Simulation summary

| Compound | Space group | Case | Method | Result | measured |
|---|---|---|---|---|---|
| TiWS2Te2 | P3m1 | - | PBEsol+DMFT | largest long-lived d-shell local moment in the paramagnetic state 0.155 Bohr magnetons; max. instantaneous d moment 1.534 Bohr magnetons; m*/m_band 1.120 | - |
| WN2 | #227 | - | LDA | calculated Eg^dir 0.735 eV | - |
| Y2Ni2Ga | #71 | - | PBEsol | density of states N(E) averaged over approximately EF ± 0.2 eV 0.713 states/eV per atom | - |
| β-Ga2O3 | #12 | (010) in-plane biaxial strain of +1.5% | HSE06 | calculated E_gap 3.90 eV | unstrained Ga2O3 (C2/m): band gap 4.9 eV (direct) |
| RbCu2AgTeSe | #8 | - | r²SCAN | mean atomic volume 30.9 Å³ per atom | - |
| CuHf2P3 | #115 | - | r²SCAN | wavenumber of the lowest-lying optical phonon at the Brillouin zone centre (negative if imaginary) 60.59 cm-1 | - |
| ZnTl2SiSe4 | #121 | - | AM05 | calculated E_gap 0.53 eV | - |
| AlSiS | R-3m | at 2 GPa | r2SCAN+D3(BJ) | wavenumber of the lowest-lying optical phonon at the Brillouin zone centre (negative if imaginary) 82.30 cm-1; average κL at room temperature 29.17 W/m-K; phonon thermal conductivity κph in the plane normal to c at room temperature 40.01 W/m-K; κL along the c axis at room temperature 7.474 W/m-K; direction-averaged lattice contribution to the thermal conductivity at room temperature with every element isotopically pure 29.82 W/m-K | - |
| Ti2Si | #129 | - | LDA | mean atomic volume 14.9 Å³ per atom | - |
| B2 CoFe | #221 | - | PET-OMat-S (machine-learned potential) | mean atomic volume 11.5 Å³ per atom | volume 11.66 Å³/atom (diffraction) |
| BeCd5S4Se2 | #8 | - | HISS | calculated E_gap 2.52 eV | - |
| Mn5Ge | #164 | - | PET-OMat-S (machine-learned potential) | G_Hill 69.35 GPa; Young's modulus (Voigt–Reuss–Hill average) 178.9 GPa; elastic stiffness coefficient c11 283.7 GPa; elastic stiffness coefficient c12 98.09 GPa; elastic stiffness coefficient c13 62.89 GPa; elastic stiffness coefficient c33 266.3 GPa | - |